| Compound | Symmetry | Case | Functional | Result | experiment |
|---|---|---|---|---|---|
| ReTaSe4 | No. 187 | P = 2 GPa | revPBE | electronic DOS in a window of about ±0.2 eV centered on the Fermi energy 0.721 states/eV per atom | - |
| CaF2 | No. 26 | - | GW (G0W0 from PBE) | calculated band gap Eg 10.0 eV | CaF2 (Fm-3m): band gap 12.0 eV |
| Sn2Pb3S5 | No. 12 | strained +3.38% in shear between [100] and [010] | DFT (LDA) | E_strained − E_unstrained 1.789 meV atom⁻¹; shearing stress (τ) 0.685 GPa | - |
| Ti2N2O | No. 36 | strained +3.6% in shear between [100] and [001] | DFT (LDA) | E_strained − E_unstrained 1.380 meV atom⁻¹; shearing stress (τ) 0.774 GPa | - |
| CuHgSTe | No. 160 | - | DFT-PBE | calculated band gap Eg 0.0 eV | - |
| L11 PdPt | - | (0001) biaxial strain, ε = -2% | DFT-PBE | electronic DOS in a window of about ±0.2 eV centered on the Fermi energy 1.853 states/eV per atom; mean Fermi speed 3.425 10⁵ m/s; E_strained − E_unstrained 13.77 meV atom⁻¹; mean in-plane normal stress in the tension-positive convention -7.855 GPa | - |
| PbSrBr4 | No. 129 | - | HSE06@PBE | calculated band gap Eg 3.5 eV | - |
| AlIn2AsSb2 | No. 156 | (0001) biaxial strain, ε = +1% | DFT (LDA) | calculated band gap Eg 0.0 eV | - |